Calculated properties

Crystal  Space group  Method  Result  experimental value
Sm2O2(SO4)  No. 15  r2SCAN  density 6.33 g/cm³; energy above competing phases -98 meV/atom  density = 6.45 g/cm³ (X-ray density)
RbBS2  No. 160  an optimally tuned hybrid (PBE-based)  tuned share of exact exchange at short range 37.3 %; spread of the Wannier function that it's tuned on 4.07 Å²  -
Mg2Os(CN)6  P-31m  r²SCAN+rVV10  lowest optical vibration 130 cm⁻¹; highest vibration at Γ, with the longitudinal shift 2191 cm⁻¹; total width of the hyperbolic ranges 129 cm⁻¹; lowest polar vibration 130 cm⁻¹  -
ordered CeGe0.5Si1.5  No. 187  PBE  energy of formation -0.61 eV per atom  -
Cs2PbHgI6  No. 87  derived from perturbation theory for the dielectric response (r²SCAN)  largest principal refractive index 2.42; mean Born charge of Pb 4.01 e  -
AgI  No. 194  HSE06  theoretical least direct gap 2.16 eV  AgI (P63mc): band gap = 2.8 eV
CsPbClF2  No. 8  HSE06  theoretical least direct gap 4.60 eV  -
SrNiIn2  No. 63  r2SCAN  volume 23.5 Å³ per atom  -
Tl2Mo2O7  P-1  r²SCAN+rVV10  energy of formation -1.85 eV per atom  -
Ba2Ti2SiO8  No. 8  HSE06  theoretical band gap 5.62 eV  -
BaBC3N3(CN)  No. 12  r2SCAN  energy of formation -0.11 eV per atom  -
K3SeBr  No. 161  r²SCAN+rVV10  theoretical band gap 2.10 eV  -
Sc3Be2Si2As  No. 166  a learned potential, which relaxed it where DFT didn't  volume, as a learned potential alone relaxes it 16.07 Å³ per atom; formation energy, as a learned potential alone relaxes it -0.821 eV per atom; energy above rivals, as a learned potential alone relaxes it 14 meV per atom  -
LiPt2In4  No. 123  phonons alone in r²SCAN, at 300 K  mean free path of electrons at 300 K in r2SCAN 15.0 nm  -
YMgIn  No. 189  r2SCAN  energy of formation -0.52 eV per atom  -
SbF3  No. 160  r²SCAN+rVV10  density 4.69 g/cm³; energy above competing phases 7 meV/atom; cohesive energy 3.87 eV/atom  SbF3 (Ama2): cohesive energy = 3.66 eV per atom (heats of formation); SbF3 (orthorhombic, Ama2): density = 4.379 g/cm³ (294 K)